Within LDA, WO3 [P4/nmm] (+0.75% biaxial strain in the (001) plane) (remark: doubtful) is found to have a hole effective mass (harmonic mean over directions) of 1.696 m_0.

SnSi5C6 [P3m1] was studied in PBE, where its calculated Eg (direct) equals 2.378 eV.

KCuZrS3 [No. 63] (+2% (100) biaxial strain, out-of-plane dimension fixed) was studied in PBE, where its ⟨dNN⟩ equals 2.522 Å, its shortest S–neighbor distance in the first coordination shell equals 2.308 Å and its distance from S to its farthest first-shell neighbor equals 2.668 Å.

PbCdO2 [P4/nmm] was studied in rev-vdW-DF2 (remark: doubtful), where its hole effective mass (harmonic mean over directions) equals 0.991 m_0.

Within PBEsol, CeIr5 [P6/mmm] (at 10 GPa) is found to have a density of states within about 0.2 eV of the Fermi energy of 1.168 states/eV per atom.

ZrTe2 [P-3m1] (+1.5% biaxial strain in the (0001) plane) was studied in LDA, where its mean atomic volume equals 28.3 Å^3/atom.

ordered Mn2In0.5Al0.5B2 [No. 65] was studied in PBEsol, where its density of states within about 0.2 eV of the Fermi energy equals 0.692 states/eV per atom, its spin polarization near the Fermi level equals 13.42 % and its largest single-site spin moment (m_max) equals 0.276 μB.

Within PET-OMat-S (machine-learned potential), Co3PdGeSi3 [No. 6] is found to have an enthalpy of formation of -0.44 eV per atom.

Within PET-OMAD-S (machine-learned potential), BYNO [No. 225] (+2% equibiaxial strain in (111)) is found to have a strain energy per atom of 8.511 meV per atom and an average in-plane stress (σxx + σyy)/2 (tensile > 0) of 4.543 GPa.

Ba2LaRu3O9 [P-3m1] was studied in PET-OMat-S (machine-learned potential) (remark: without LO-TO splitting), where its highest optical phonon frequency at Γ equals 621 cm⁻¹.

Within SevenNet-l3i5 (machine-learned potential), CuIn2Al3O8 [No. 8] (+1.6% equibiaxial strain in (001)) is found to have a strain energy per atom of 4.132 meV per atom and an average in-plane stress (σxx + σyy)/2 (tensile > 0) of 3.626 GPa.

In experiments on ZnSe (P63mc), the volume is 22.39 Å³/atom (diffraction). Within LDA, wurtzite zinc selenide [No. 186] is found to have a mean atomic volume of 21.8 Å^3/atom.